Computed values

K3TaSe4 in Pmn21 was studied in r2SCAN+rVV10, with faces that a learned potential relaxed and DFT didn't, where its formation energy of a 5 nm nanoparticle from MLIP-relaxed slabs (no DFT relaxation) equals -1.156 eV per atom.
Within HSEsol, cubic ordered Mg<sub>0.25</sub>Hg<sub>0.75</sub>S in #215 is found to have a magnetic moment of 0.00 μB/atom.
tetragonal HSn<sub>2</sub>Ti<sub>6</sub> in #139 was studied in DFT-r2SCAN, where its maximum magnetic moment on an individual atom equals 0.68 μB, its magnetization equals 0.00 T, its absolute value of the spin polarization at E<sub>F</sub> equals 0.00 % and its energy of the lowest non-ferromagnetic order relative to the ferromagnetic state equals -60 meV per magnetic atom.
orthorhombic Ni<sub>2</sub>Sc<sub>3</sub>Si<sub>3</sub> in #63 was studied in DFT-r2SCAN, where its average volume per atom equals 15.6 Å3/atom. As measured, it has a volume of 15.80 Å³/atom (diffraction).
monoclinic Al<sub>2</sub>Cu<sub>3</sub>Hf<sub>4</sub>Ir<sub>2</sub>Sn<sub>3</sub>Ta in #5 was studied in DFT-r2SCAN, where its calculated density equals 10.79 g/cm³, its decomposition energy ΔE<sub>d</sub> (compound minus competing phases) equals 78 meV atom⁻¹ and its cohesive energy equals 5.59 eV per atom.
Within DFT-r2SCAN, tetragonal CaFe<sub>4</sub>Pt<sub>2</sub> in #136 is found to have a formation energy per atom of -0.31 eV per atom.
trigonal C<sub>9</sub>NaNb<sub>12</sub>S<sub>6</sub> in #162 was studied in DFT-r2SCAN, where its bulk modulus B equals 94 GPa.
trigonal AgCsIn<sub>2</sub>O<sub>4</sub> in #164 was studied in r2SCANh, where its formation energy per atom equals -1.42 eV per atom.